1. TlReO4 (thallium rhenium oxide) (space group Cmcm): r²SCAN volume 20.4 Å³/atom [expt.: TlReO4 (P21/c): volume 18.22 Å³/atom (diffraction)]
2. Pb3O(OH)2I2 (space group C2/m): r²SCAN volume 24.3 Å³/atom
3. quartz-type GeO2: PBE volume 14.4 Å³/atom [expt.: volume 13.53 Å³/atom (diffraction)]
4. intermetallic NiGa (space group P2_13): r²SCAN volume 12.2 Å³/atom [expt.: NiGa (Pm-3m): volume 12.02 Å³/atom (diffraction)]
5. PbCuO2 (lead copper oxide) (space group Imma): r2SCAN+rVV10 volume 13.9 Å³/atom
6. intermetallic CeNi5Sn3 (space group Cmcm): r²SCAN volume 17.4 Å³/atom
7. Ag4Sn3Se5 (space group R-3m): PBE volume 25.0 Å³/atom
8. TiSiAs (space group Pnma): r2SCAN+rVV10 volume 15.7 Å³/atom
9. intermetallic VWNi6 (space group P4/mmm): r²SCAN volume 11.2 Å³/atom
10. Ti2ZrBC2 (space group Cmcm): r²SCAN volume 11.4 Å³/atom
11. TlPb2CmTe4 (space group I4/mmm): r²SCAN volume 35.0 Å³/atom
12. ZrSiTe (space group P4/nmm): rev-vdW-DF2 volume 21.6 Å³/atom [expt.: volume 21.58 Å³/atom (diffraction)]
13. GaCsS2-mC16: PBE volume 33.1 Å³/atom [expt.: volume 30.83 Å³/atom (diffraction)]
14. Rb2SiF6 (space group Fm-3m): r²SCAN volume 16.5 Å³/atom
15. NdFe4P12 (neodymium iron phosphide) (space group Im-3): r²SCAN volume 13.9 Å³/atom [expt.: volume 14.00 Å³/atom (diffraction)]
16. PbAl2O(BO3)2 (space group R32): HSE06 volume 14.2 Å³/atom
17. Sc4Hf3O12 (scandium hafnium oxide) (space group R3): r²SCAN volume 11.5 Å³/atom
18. CuCrF5 (copper chromium fluoride) (space group C2/c): r²SCAN volume 12.0 Å³/atom
19. Te2Br (space group P-1): rev-vdW-DF2 volume 34.9 Å³/atom [expt.: Te2Br (Pnma): volume 31.98 Å³/atom (diffraction)]
20. Ca3Ga2P4 (calcium gallium phosphide) (space group C2/c): r²SCAN volume 22.3 Å³/atom
21. intermetallic Lu12Ni2Sn3 (space group I4/mmm): r²SCAN volume 25.2 Å³/atom
22. CsTlSn2Te6 (cesium thallium tin telluride) (space group P3_1): r²SCAN volume 41.6 Å³/atom
23. Zn5(ClO4)(NO3)9 (space group P1): r2SCAN+rVV10 volume 11.7 Å³/atom
24. intermetallic SmPt2In7 (space group I4/mmm): r²SCAN volume 23.1 Å³/atom
25. HfGe2O6 (space group P-31m): r²SCAN volume 10.3 Å³/atom
26. NaTlHg2F6 (space group Pmc21): r2SCAN+rVV10 volume 15.5 Å³/atom
27. Ba3Tm4O9 (space group R3): r²SCAN volume 16.3 Å³/atom [expt.: volume 16.51 Å³/atom (diffraction)]
28. VMnCo2As2 (vanadium manganese cobalt arsenide) (space group I-42d): r²SCAN volume 14.0 Å³/atom
29. LiTaPd2 (space group C2/m): r²SCAN volume 15.3 Å³/atom
30. ZnCrVO5 (zinc chromium vanadium oxide) (space group C2/c): r2SCAN+U volume 11.9 Å³/atom
31. Th2AsON (space group Cmme): HSE06 volume 19.5 Å³/atom
32. B4C (space group Cm): r²SCAN volume 7.2 Å³/atom